When MgSe (cubic) is measured, the density is 4.2 g/cm³. When MgSe (zincblende, F-43m) is measured, the band gap is 4.0 eV. r2SCANh gives B4 magnesium selenide a calculated smallest direct gap of 3.89 eV and a density ρ of 3.27 g/cc.

hybrid DFT (HSE06) gives rhombohedral NaBiTc<sub>2</sub>O<sub>6</sub> (#155) a calculated smallest direct gap of 2.65 eV and a density ρ of 7.43 g/cc.

HSEsol gives tetragonal KNaCdTe<sub>2</sub> (#115) a calculated smallest direct gap of 2.12 eV and a density ρ of 3.68 g/cc.

hybrid DFT (HSE06) predicts that hexagonal Ti<sub>2</sub>O<sub>3</sub>(SO<sub>4</sub>) (#180) has a calculated smallest direct gap of 4.48 eV, a density ρ of 2.91 g/cc and an energy relative to the most stable decomposition products of 103 meV/atom.

hybrid DFT (HSE06) predicts that ε-iron oxyhydroxide has a calculated smallest direct gap of 3.27 eV.

In the lab, MnO2 (I4/m) shows a density of 4230 kg/m³ (cryptomelane, α). In the lab, MnO2 (β, P42/mnm) shows a band gap of 0.26 eV. hybrid DFT (HSE06) gives α-manganese dioxide a calculated smallest direct gap of 3.15 eV and a density ρ of 4.34 g/cc.

hybrid DFT (HSE06) predicts that monoclinic KLiSi<sub>2</sub> (#15) has a calculated smallest direct gap of 1.34 eV.

When AgNbO3 (Pbcm) is measured, the band gap is 2.8 eV (polycrystal, UV-vis absorption). DFT (r2SCAN) predicts that tetragonal AgNbO<sub>3</sub> (silver niobate) (#108) has a calculated smallest direct gap of 2.07 eV.

hybrid DFT (HSE06) predicts that Rb2MgI4 (I4/mmm) has a calculated smallest direct gap of 3.81 eV.

hybrid DFT (HSE06) predicts that tetragonal Na<sub>4</sub>FeOF<sub>4</sub> (#139) has a calculated smallest direct gap of 3.08 eV.

hybrid DFT (HSE06) gives rhombohedral Ba<sub>2</sub>TiPoO<sub>6</sub> (#146) a calculated smallest direct gap of 3.45 eV.

DFT-PBE predicts that orthorhombic La<sub>2</sub>(CO<sub>3</sub>)<sub>3</sub> (#38) has a calculated smallest direct gap of 4.44 eV.